{"formula": "Ba2Sr2RhAu", "sg": "P-4m2", "xc": "r2SCAN-L", "remark": "doubtful: it includes the strain energy of another functional's geometry", "excess enthalpy over a mechanical mixture of P4/mmm Sr4RhAu and P4/mmm Ba4RhAu [meV per atom]": 8.211}
{"formula": "Ti3MoCo2Si3", "sg": "Amm2", "xc": "r2SCAN+rVV10", "atomic volume [Å^3/atom]": 13}
{"formula": "SrLa2(110) surface", "sg": "I4/mmm", "case": "slab thickness = 5.3 Å", "xc": "GGA-PBEsol", "calculated energy gap [eV]": 0.0}
{"formula": "HfSeTe", "sg": "P3m1", "case": "Br-on-Se substitution (site 1 of 4), 1-in-16 replacement", "xc": "rVV10", "substitution energy [eV]": -0.1}
{"formula": "Sc4AgZn", "sg": "P4/mmm", "case": "Cd-on-Zn substitution, 1-in-4 replacement", "xc": "HSE", "substitution energy [eV]": 0.4}
{"formula": "Sr2Au4AgZn3", "sg": "C222", "xc": "r2SCAN+rVV10", "electronic DOS in a window of about ±0.4 eV centered on the Fermi energy [states/eV per atom]": 0.365}
{"formula": "SrAsP2", "sg": "Cm", "xc": "r²SCAN", "P–neighbour distance averaged over the 2 closest atoms [Å]": 2.258, "As–neighbour distance averaged over the 2 closest atoms [Å]": 2.340}
{"formula": "NpIr2Si2(100) surface", "sg": "P4/nmm", "case": "slab thickness = 8.2 Å", "xc": "GGA-PBEsol", "remark": "not the ground state", "electronic DOS in a window of about ±0.2 eV centered on the Fermi energy [states/eV per atom]": 1.891, "spin polarisation near the Fermi level [%]": 70.89, "largest local magnetic moment (spin contribution) [μB]": 3.533}
{"formula": "In8N5P3", "sg": "Pm", "xc": "r²SCAN", "a-axis lattice constant [Å]": 6.521, "length of lattice vector b [Å]": 3.761, "c lattice constant [Å]": 12.38}
{"formula": "MgO2", "sg": "Pa-3", "xc": "HSE", "calculated largest spacing between adjacent energy levels near the Fermi level [eV]": 6.566, "calculated E_gap (HOMO-LUMO) [eV]": 6.566, "experiment": "MgO2 (Pa-3): optical gap = 4.41 eV (nanostructure, UV-Vis absorption)"}
{"formula": "HfRu2Ge(110) surface", "sg": "Fm-3m", "case": "slab thickness = 4.4 Å", "xc": "GGA-PBEsol", "surface energy per unit area [J/m2]": 2.1}
{"formula": "Sr3CuPtO6", "sg": "C2/c", "case": "Sb-on-Pt substitution, 1-in-4 replacement", "xc": "GGA-PBEsol", "remark": "not the ground state", "cell spin magnetic moment [μB]": 3, "largest local magnetic moment (spin contribution) [μB]": 0.488}
{"formula": "Ag4Cu2AsPSe8", "sg": "C2", "xc": "PET-OMat-S+D3(BJ) (machine-learned potential)", "atomic volume [Å^3/atom]": 23}
{"formula": "ordered Hf0.5Zr2.5In4", "sg": "Cmmm", "xc": "PET-MAD-S 1.6 (machine-learned potential)", "Hill shear modulus [GPa]": 46.24, "polycrystalline Young's modulus (Hill) [GPa]": 116.5, "frequency of the highest optical mode at Γ in the computed cell [cm⁻¹]": 215.1, "excess enthalpy over a mechanical mixture of P4/mbm Hf3In4 and P4/mbm Zr3In4 [meV per atom]": 1.208, "ν_VRH": 0.260, "longitudinal wave velocity of the polycrystalline aggregate [km s⁻¹]": 4.270}
{"formula": "Ti2RuAl3", "sg": "P63/mmc", "xc": "MACE-MPA-0 (machine-learned potential)", "formation energy per atom [eV atom⁻¹]": -0.5}
{"formula": "BaAgBi", "sg": "P-6m2", "case": "As-on-Bi substitution, 25% As doping", "xc": "GGA-PBEsol", "electronic DOS in a window of about ±0.4 eV centered on the Fermi energy [states/eV per atom]": 0.229}
{"formula": "La6AuGa", "sg": "C2/m", "xc": "GGA-PBEsol", "electronic DOS in a window of about ±0.4 eV centered on the Fermi energy [states/eV per atom]": 1.215}
{"formula": "LaRu2B2", "case": "(010) film, thickness ≈ 9 Å, Y substituted for the outermost La", "xc": "BEEF-vdW", "electronic DOS in a window of about ±0.2 eV centered on the Fermi energy [states/eV per atom]": 0.577}
{"formula": "Sr2OPo(100) surface", "sg": "P4/nmm", "case": "slab thickness = 9.6 Å", "xc": "rev-vdW-DF2", "E_vac − E_CBM [eV]": 2.7}
{"formula": "hexagonal BaFeO3", "case": "Cd-on-Fe substitution (site 2 of 2), 1-in-6 replacement", "xc": "sX-LDA", "cell spin magnetic moment [μB]": 18, "largest local magnetic moment (spin contribution) [μB]": 4.493}
{"formula": "La6Co2Pd(11-20) surface", "sg": "P-31m", "case": "slab thickness = 10.4 Å", "xc": "GGA-PBEsol", "calculated energy gap [eV]": 0.0}
{"formula": "ordered Ta0.5Nb0.5As0.125P0.875", "sg": "Cm", "xc": "HISS", "electronic DOS in a window of about ±0.4 eV centered on the Fermi energy [states/eV per atom]": 0.110}
{"formula": "ordered LaGa0.5Al0.5Si2", "sg": "Amm2", "xc": "GGA-PBEsol", "electronic DOS in a window of about ±0.4 eV centered on the Fermi energy [states/eV per atom]": 0.467, "frequency of the highest optical mode at Γ in the computed cell [cm⁻¹]": 333.1}
{"formula": "Fe2Pd3Ni7", "sg": "Cmmm", "xc": "PET-OMat-S (machine-learned potential)", "speed of sound (shear waves, polycrystal) [km s⁻¹]": 2.810, "θ_D from the mean sound velocity [K]": 404.8}